Simulation summary

We ran M06 on CdIn2GeO6 (space group R-3) (on the lattice of CdIn2SnO6) and found that its theoretical band gap is 2.39 eV.
We ran PET-OMAD-S (machine-learned potential) on Y3CuZn2Al3 (space group P-62m) and found that its bulk modulus B0 is 74 GPa.
We ran HSE12+SOC on alpha-Bi₂SeO₅ (uniaxial strain ∥ [001]: -0.8%) and found that its theoretical smallest valence-to-conduction band gap at the same k-point is 4.121 eV.
We ran r²SCAN+D3(BJ)-ATM on tetragonal Al1 Ge1 V1 (space group P4/nmm) and found that its average volume per atom is 15.2 Å^3/atom.
We ran SevenNet-0 (machine-learned potential) on K5H4F (space group R-3m) (+1.2% shear strain between [0001] and [11-20]) and found that its lowest Γ-point phonon frequency excluding acoustic modes (imaginary reported as negative) is 46.56 cm^-1.
When monoclinic Ag2 S2 Se2 Si1 Zn1 (space group C2) is calculated with DFT-PBEsol (remark: doubtful), the average ε∞ is 7.868 and the directionally averaged long-wavelength refractive index is 2.805.
We ran DFT-PBEsol on tetragonal Ir1 Pt1 Sn4 (space group P4/mmm) (under biaxial strain of -1.6% in the (001) plane) and found that its average volume per atom is 21.4 Å^3/atom.
When A15 Mo₃Ga is calculated with DFT (r2SCAN), the crystallographic density Dx is 9.828 g/cm³, the ⟨dNN⟩ is 2.545 Å, the a-axis lattice constant is 4.944 Å and the mean separation ⟨d⟩ between gallium and its 12 closest neighbors is 2.764 Å. Measurements on it find a = 4.944 Å (A15).
We ran DFT (r2SCAN) on Au3Ag (space group Pmm2) (at 4.5 GPa) and found that its largest Au–ligand distance in the first coordination shell is 2.906 Å and its change in cell volume is -2.972 %.
When tetragonal Ag1 Bi1 F4 (space group I4₁/amd) is calculated with CAM-B3LYP, the average volume per atom is 15.4 Å^3/atom.
We ran hybrid DFT (HSE06) on monoclinic As4 Mg1 Sn2 Zn1 (space group Pc) (at the lattice parameters of MgZnGe₂As₄) and found that its theoretical smallest valence-to-conduction band gap at the same k-point is 1.426 eV.
We ran r²SCAN+SOC on rhombohedral Cu1 Fe1 O6 Sr2 (space group R-3) (at the lattice parameters of Sr₂FeAuO₆) and found that its mean density of states in a window of roughly ±0.2 eV centred on EF is 0.404 states/eV per atom, its maximum local spin moment is 2.654 μB and its largest absolute orbital contribution to an atom's magnetic moment is 0.065 μB.
We ran DSH on La2TeSeF2 (space group Amm2) and found that its theoretical band gap is 1.73 eV.
When rhombohedral Al1 In1 N4 Sc2 (space group R-3m) is calculated with DFT-PBEsol, the electron band mass is 0.52 m_0.
When rhombohedral PZO (space group R3c) is calculated with PET-OMAD-S (machine-learned potential), the average volume per atom is 14.2 Å^3/atom. In experiments on PbZrO3 (Pbam), the volume is 14.27 Å³/atom (100 K, diffraction).
When trigonal Pt1 S6 V1 Zr1 (space group P3m1) is calculated with rVV10, the theoretical band gap is 0.00 eV.
We ran hybrid DFT (HSE06) on hexagonal Lu1 Na1 O2 (space group P6₃/mmc) (uniaxial strain ∥ [1-100]: +2%) and found that its theoretical smallest valence-to-conduction band gap at the same k-point is 5.181 eV.
We ran DFT-PBEsol on tetragonal Cd1 Cu1 O1 S1 (space group P4/nmm) and found that its mean density of states in a window of roughly ±0.2 eV centred on EF is 0.311 states/eV per atom, its isotropic shear modulus μ (Hill approximation) is 20.30 GPa, its E_Hill is 55.53 GPa, its elastic stiffness c11 is 193.4 GPa, its elastic stiffness c12 is 100.5 GPa and its elastic stiffness c13 is 32.27 GPa.
We ran PET-OMat-S (machine-learned potential) on Sr2Ru2NiIrAs4 (space group C222) (-1.2% biaxial strain in the (010) plane) (remark: without LO-TO splitting) and found that its highest Γ-point phonon frequency is 271 cm^-1.
When hexagonal Hg1 Pb5 Se4 Te2 (space group P-6m2) is calculated with DFT-PBEsol (remark: without LO-TO splitting), the highest Γ-point phonon frequency is 159 cm^-1.
When tetragonal Ga1 N1 Sc1 Y2 (space group P4/mmm) is calculated with r²SCAN+SOC, the formation energy is -1.18 eV atom⁻¹.
When monoclinic C1 Ge1 Pb4 (space group Cm) is calculated with hybrid DFT (HSE06), the formation energy is 0.62 eV atom⁻¹.
When TaW2Mo5 (space group I4/mmm) is calculated with hybrid DFT (HSE06), the mean density of states in a window of roughly ±0.2 eV centred on EF is 0.424 states/eV per atom.
We ran SOGGA on orthorhombic Pd2 Ta1 (space group Cmcm) and found that its bulk modulus B0 is 231 GPa.
When tetragonal Ba1 Li2 Sb2 Sr1 (space group P-4m2) is calculated with SevenNet-l3i5 (machine-learned potential) (remark: doubtful: the cell is unstable against strain in DFT), the bulk modulus B0 is 29 GPa.
When monoclinic Bi1 Ca2 O6 Sb1 (space group C2/m) is calculated with DFT (r2SCAN), the average volume per atom is 13.9 Å^3/atom.
When tetragonal SrC₂ (strontium dicarbide) (space group P4₂/mnm) is calculated with r²SCAN+rVV10, the crystallographic density Dx is 3.045 g/cm³, the ⟨dNN⟩ is 1.720 Å, the a-axis lattice constant is 4.646 Å, the c lattice constant is 5.643 Å and the ⟨dNN⟩ (Sr site, 2-fold coordination) is 2.660 Å. In the lab, SrC2 (I4/mmm) shows a density of 3.19 g/cm³ (pycnometry).
When monoclinic Ge3 S2 Se2 Sn3 Te2 (space group Cm) is calculated with rev-vdW-DF2, the average volume per atom is 26.1 Å^3/atom.
We ran r²SCAN0 on cuprite copper(I) oxide and found that its theoretical band gap is 2.98 eV. Experimentally, it has a band gap of 2.1 eV (298 K).
We ran TM on famatinite (Cu₃SbS₄) (under biaxial strain of +2.4% in the (100) plane) and found that its mean density of states in a window of roughly ±0.2 eV centred on EF is 0.187 states/eV per atom.
When orthorhombic Be1 Se2 Zn1 (space group Pmc2₁) is calculated with MS1, the average volume per atom is 20.0 Å^3/atom.
When CsCl-type ruthenium aluminide (uniaxial ε_[111] = -4.5%, ε⊥ = 0) is calculated with DFT-PBEsol, the room-temperature resistivity is 5.9 μΩ cm. In the lab, unstrained RuAl (Pm-3m) shows a resistivity of 14.3 μΩ cm (polycrystal, 300 K, van der Pauw).